Calculated properties

orthorhombic CsVO3 (Pbcm) | PBE0 (remark: it relaxed far from the starting structure) | a-axis length: 5.866 angstrom | b: 13.211 angstrom | c lattice constant: 5.691 angstrom; vs experimental value: a = 5.393, b = 12.249, c = 5.786 Å (diffraction, on the paper's own axes)
L12 LuPt3 | HSE06 hybrid DFT | a-axis length: 4.051 angstrom; vs experimental value: a = 4.027 Å (diffraction)
cubic Co2FeGa (Fm-3m) | AM05 | a-axis length: 5.630 angstrom; vs experimental value: a = 5.737 Å (L2_1)
PtTe (R-3m) | AM05 | a-axis length: 3.965 angstrom | c lattice constant: 19.981 angstrom; vs experimental value: a = 3.963, c = 19.983 Å (ZrCl type, monoclinic structure described in idealised rhombohedral symmetry, hexagonal axes)